Computed values

When PbSiBr6 [C2, no. 5] is calculated with PBE+D3(BJ), the direction-averaged hole mass m_h (harmonic mean) is 1.536 m_e.
We ran PBEsol on Ge3Sn [P21/m] (+1.6% biaxial strain in the (001) plane, other dimensions held) and found that its average DOS within approximately ±0.2 eV of the Fermi level is 0.142 states/eV per atom, its E(ε) − E(0) is 5.166 meV/atom and its half-trace of the in-plane stress tensor (compression negative) is 2.062 GPa.
We ran MACE-MPA-0 (machine-learned potential) on MoRu2Co [P4/mmm] and found that its compression modulus is 283 GPa.
We ran PBEsol on Zn2SnGeO6 [R3] (remark: doubtful) and found that its direction-averaged hole mass m_h (harmonic mean) is 2.459 m_e.
When ordered Mg0.5Cd0.5S [R-3m, no. 166] is calculated with PBEsol, the theoretical lowest direct bandgap is 1.438 eV.
We ran HSE06@PBE on Sr3Zr2HfO9 [P4/mmm] and found that its theoretical lowest direct bandgap is 5.633 eV.
We ran HSE06@PBE on cubic GeTe [Fm-3m, no. 225] and found that its theoretical bandgap energy is 0.60 eV. When GeTe (R3m) is measured, the optical gap is 0.5 eV.
When Pb2ZrTiO6 [Pmm2] (+2% biaxial strain in the (010) plane) is calculated with PBE, the theoretical bandgap energy is 2.37 eV.
When a 2D sheet of In3Al2GaSe6 (indium aluminum gallium selenide) (at the lattice parameters of In3Al2GaS6) is calculated with HSE06@PBE, the theoretical bandgap energy is 2.12 eV.
When ordered SrZr0.5Ti0.5O3 [P4mm, no. 99] is calculated with SevenNet-0 (machine-learned potential), the average volume per atom is 13.7 Å^3/atom.
We ran HSE06@PBE on GaTaO4 (gallium tantalum oxide) [Cmc2_1, no. 36] (+2% equibiaxial strain in (010)) and found that its theoretical bandgap energy is 3.98 eV. In experiments on unstrained GaTaO4 (P2/c), the band gap is 4.61 eV (powder, diffuse reflectance).
We ran optB88-vdW on GeBiInSe4 [I-4m2, no. 119] and found that its average volume per atom is 27.9 Å^3/atom.